First-principles data

[PBE+D3(BJ)] In3GaTe2Se2 (space group P3m1), -4.5% uniaxial strain along [1-100], other dimensions held: strain energy = 12.74 meV per atom, σ (uniaxial, tension positive) = -3.032 GPa
[DFT (PBE)] manganese telluride (space group R-3m, no. 166) (remark: doubtful): density of states within about 0.4 eV of the Fermi energy = 0.250 states/eV per atom
[DFT (PBEsol)] barium zinc oxysulfide (space group Cmcm, no. 63), -3% axial strain in the [100] direction: strain energy = 6.194 meV per atom, σ (uniaxial, tension positive) = -3.362 GPa
[LAK] molybdenum disulfide, two-dimensional structure: calculated Eg^dir = 1.982 eV
[rev-vdW-DF2] W4Se5Te3 (space group Cm), +2.4% biaxial strain in the (100) plane, other dimensions held: electron band mass = 0.62 mₑ
[DFT (PBE)] ordered Si0.5Sn0.5 (space group Pm-3m, no. 221): density of states within about 0.2 eV of the Fermi energy = 0.559 states/eV per atom, ⟨vF⟩ = 13.53 10⁵ m/s, energy relative to the C222 phase = 163.2 meV per atom
[DFT (PBE)] CoNiGeSi (space group P2_1, no. 4), biaxially strained by -0.8% in the (001) plane: lattice constant a = 4.540 angstrom, unit-cell parameter b = 4.518 angstrom, c lattice constant = 4.627 angstrom, mass per unit volume = 7.641 g/cm3, average nearest-neighbor distance ⟨dNN⟩ = 2.362 angstrom, min. Ni–1NN distance = 2.352 angstrom
[r²SCAN+rVV10] ScTeCl, sheet, +2% uniaxial strain along a shortest lattice vector, other dimensions held: E_vac − E_VBM = 7.22 eV
[DFT (PBE)] SrSnS3 (space group P63mc) (remark: doubtful: the gap is so narrow that the bands may be inverted): electron band mass = 0.71 mₑ
[DFT-LDA] Au-Ag-In compound AuAg2In3 (space group Amm2, no. 38), +2% axial strain in the [100] direction: density of states within about 0.2 eV of the Fermi energy = 0.293 states/eV per atom, strain energy = 2.037 meV per atom, σ (uniaxial, tension positive) = 1.698 GPa
[MS2] scandium yttrium nitride ScYN2 (space group P3m1, no. 156): ΔEf = -1.74 eV/atom
[DFT (PBEsol)] ordered Mg0.5Zn0.5O (space group P3m1, no. 156), -3% [0001] uniaxial strain, lateral dimensions fixed: strain energy = 5.911 meV per atom, σ (uniaxial, tension positive) = -4.873 GPa
[PET-MAD-S 1.6 (machine-learned potential)] cadmium copper zinc telluride CdCuZnTe3 (space group Imm2, no. 44), -0.5% axial strain in the [010] direction: strain energy = 0.090 meV per atom, σ (uniaxial, tension positive) = -0.195 GPa
[optB88-vdW] titanium molybdenum niobium sulfide TiMo2NbS8 (space group P3m1, no. 156), -3% [1-100] uniaxial strain, lateral dimensions fixed: calculated bandgap = 0.00 eV
[DFT-LDA] BN (space group Fmm2), at 4 GPa (remark: without LO-TO splitting): highest-frequency Γ mode without LO–TO splitting = 1413 cm-1; vs observed: BN (hexagonal, AA' stacking, P63/mmc) at ambient pressure: highest zone-centre phonon 1366 cm⁻¹ (Raman spectroscopy)
[PBE+D3(BJ)] LiAlCl2Br2 (space group Cm, no. 8) (remark: doubtful): lattice constant a = 12.19 angstrom
[HSE06@PBE] Li2MgSi2O6 (space group R-3, no. 148): calculated bandgap = 5.28 eV
[LAK] Fe-Co-Pt-Ni compound FeCoPtNi (space group Pmmm, no. 47): density of states within about 0.2 eV of the Fermi energy = 0.416 states/eV per atom, ⟨vF⟩ = 5.077 10⁵ m/s, spin polarization ratio near the Fermi energy = -36.56 %, maximum local spin moment = 3.209 μB
[DFT (PBE)] Ti2V2Si3Pd (space group Pm), -1% uniaxial strain along [001]: volume per atom = 14.7 Å³/atom
[GW (G₀W₀@PBE)] ordered In0.25Al0.75As (space group Amm2, no. 38): calculated Eg^dir = 1.840 eV
[vdW-DF-cx] Li-Pb-Sn compound Li2PbSn (space group P4/mmm, no. 123), -1.5% axial strain in the [110] direction: volume per atom = 21.3 Å³/atom
[TPSS] yttrium scandium aluminum nitride YSc4AlN6 (space group Pm, no. 6): calculated bandgap = 0.23 eV
[SevenNet-0 (machine-learned potential)] CoCu (space group R-3m): ΔEf = 0.13 eV/atom
[DFT (PBE)] yttrium titanium aluminum oxide YTiAl2O6 (space group I-42m, no. 121): mass per unit volume = 4.854 g/cm3, average nearest-neighbor distance ⟨dNN⟩ = 1.949 angstrom, lattice constant a = 5.160 angstrom, c lattice constant = 7.369 angstrom
[MACE-MPA-0 (machine-learned potential)] copper zinc tin oxide Cu2ZnSnO4 (space group P-3m1, no. 164) (remark: without LO-TO splitting): highest-frequency Γ mode without LO–TO splitting = 658 cm-1
[MACE-MPA-0 (machine-learned potential)] BaSnN3 (space group Pm-3m): volume per atom = 16.9 Å³/atom
[PBEsol+D3(BJ)] Ga4TeSe3 (space group P3m1), at 4 GPa: directional harmonic mean hole mass ⟨1/mh*⟩⁻¹ = 0.144 mₑ
[DFT (PBEsol)] indium fluoride (space group Pm-3m, no. 221), using the ScF3 cell parameters: polycrystalline Poisson's ratio ν (Hill average) = 0.379
[DFT (PBEsol)] PdCo3GeSi (space group Pmma): magnetic moment = 0.23 μ_B/atom
[DFT (r2SCAN)] ordered W0.5Mo0.5O3 (space group P4mm, no. 99) (remark: doubtful): electron band mass = 0.25 mₑ
[DFT (PBE)] ZnGa2S2Se2 (space group Cmm2, no. 35): electron band mass = 0.16 mₑ
[DFT-LDA] PbCdS2O6 (space group Pm, no. 6), +2% axial strain in the [001] direction: calculated bandgap = 2.85 eV